We ran DFT-PBE on LiNbO$_2$ [P6$_3$/mmc, no. 194] (remark: doubtful) and found that its electron effective mass m* is 1.72 m_0.
We ran rigid-ion Morse (force field) on Sr2ZrTiO6 [Fm-3m] (-2% biaxial strain in the (111) plane) and found that its total energy per atom referenced to zero strain is 11.16 meV per atom and its average in-plane normal stress (+ tensile, − compressive) is -6.972 GPa.
We ran DFT-PBEsol on Sc$_5$Al$_2$N$_7$ [C2/m, no. 12] (-0.5% (001) biaxial strain) and found that its calculated direct gap E$_g$,dir is 1.209 eV.
We ran r2SCAN+D3(BJ) on Sn3ZrS4Se4 [P-3m1] (on the lattice of Sn3GeS4Se4) and found that its hole eff. mass (directional harmonic avg.) is 0.529 m_0.
When ordered Hf$_{0.75}$Zr$_{0.25}$O$_2$ [Pm$\bar{3}$m, no. 221] is calculated with DFT-PBE, the hole eff. mass (directional harmonic avg.) is 0.727 m_0.
We ran DFT-PBE on ordered Cd$_{0.5}$Zn$_{0.5}$S [P3m1, no. 156] (-2% (11$\bar{2}$0) biaxial strain) (remark: without LO-TO splitting) and found that its highest optical phonon frequency at Γ is 318 cm⁻¹.
We ran DFT-PBE on Y$_3$TlZnP$_4$ [P$\bar{4}$3m, no. 215] (+1.6% uniaxial deformation along [111]) and found that its electron effective mass m* is 0.67 m_0.
When LuGa2AlO6 [Cm] is calculated with DFT-PBE, the unit-cell parameter a is 12.72 Å, the lattice parameter b is 3.158 Å, the lattice parameter c is 5.960 Å, the theoretical density is 6.222 g/cm^3, the ⟨d$_{NN}$⟩ is 1.871 Å and the β (conventional cell) is 102.8 deg.
When Al$_8$P$_5$As$_2$Sb [R3m, no. 160] is calculated with GFN1-xTB (tight binding), the average volume per atom is 21.8 Å³ per atom.
We ran DFT-r2SCAN on MgCdSeTe [Pmm2, no. 25] and found that its calculated bandgap energy is 1.68 eV.
We ran DFT-PBEsol on SrCaTi$_2$O$_6$ [I$\bar{4}$2m, no. 121] (+1.6% (001) biaxial strain) and found that its strain component in the direction normal to (001) is -1.008 %.
We ran CHGNet 0.3.0 (machine-learned potential) on A-type Gd$_2$O$_3$ (remark: without LO-TO splitting) and found that its highest optical phonon frequency at Γ is 450 cm⁻¹. Experiment gives Gd2O3 (Ia-3) a highest zone-centre phonon of 569 cm⁻¹ (powder, Raman).
We ran SCAN on ReSTe [P63mc] (remark: doubtful: it includes the strain energy of another functional's geometry) and found that its formation energy is -0.01 eV/atom.
When Ga$_3$O$_4$ [Fd$\bar{3}$m, no. 227] (+1.6% uniaxial deformation along [001]) is calculated with GFN1-xTB (tight binding), the average volume per atom is 11.8 Å³ per atom.
We ran PW91 on a sheet of MnFeTe2 (+1% uniaxial strain in its plane, at right angles to a shortest lattice vector) and found that its density of states within about 0.2 eV of the Fermi energy is 0.611 states/eV per atom, its spin polarization P close to the Fermi level is 53.66 % and its highest spin moment of any atom is 2.078 Bohr magnetons.
When tiemannite (HgSe) ((111) biaxial strain, ε$_∥$ = +2.4%, ε$_⊥$ = 0) is calculated with DFT-PBEsol (remark: without LO-TO splitting), the highest optical phonon frequency at Γ is 116 cm⁻¹. Experimentally, unstrained HgSe (F-43m) has a highest zone-centre phonon of 133 cm⁻¹ (90 K, Raman scattering).
We ran DFT-PBEsol on a sheet of InSbS3 (on the lattice of BiSbS3) and found that its ⟨d$_{NN}$⟩ is 2.500 Å, its thickness between the outermost atoms is 6.452 Å and its average In-site bond length (3 nearest neighbors) is 2.475 Å.
We ran DFT (LDA) on marcasite FeTe$_2$ (remark: doubtful) and found that its density of states within about 0.2 eV of the Fermi energy is 0.133 states/eV per atom.
When La$_3$FePbO$_8$ [Cmcm, no. 63] is calculated with PBE+U, the unit-cell parameter a is 6.095 Å, the lattice parameter b is 17.90 Å and the lattice parameter c is 7.498 Å.
We ran DFT-PBEsol on Pb$_4$C$_3$Ge [Amm2, no. 38] and found that its distance from germanium to the furthest atom in its first coordination sphere is 2.601 Å.
We ran GFN1-xTB (tight binding) on face-centered cubic Ti and found that its average volume per atom is 18.3 Å³ per atom. Measurements on Ti (P63/mmc) find a volume of 17.64 Å³/atom (diffraction).
We ran GW (G0W0 from LDA) on ordered W$_{0.5}$Mo$_{0.5}$Se$_2$ [P$\bar{6}$m2, no. 187] (remark: doubtful) and found that its calculated direct gap E$_g$,dir is 1.788 eV. As measured, W0.5Mo0.5Se2 (alloy, P63/mmc) has a smallest direct gap of 1.56 eV (optical absorption at room temperature).
When SnO [Fm$\bar{3}$m, no. 225] is calculated with rev-vdW-DF2, the average volume per atom is 16.5 Å³ per atom. Experimentally, SnO (P4/nmm) has a volume of 17.48 Å³/atom (diffraction).
We ran PBE+D3(BJ) on Ti3ReS5Se3 [P3m1] (on the lattice of Mo3ReS5Se3) and found that its calculated bandgap energy is 0.00 eV.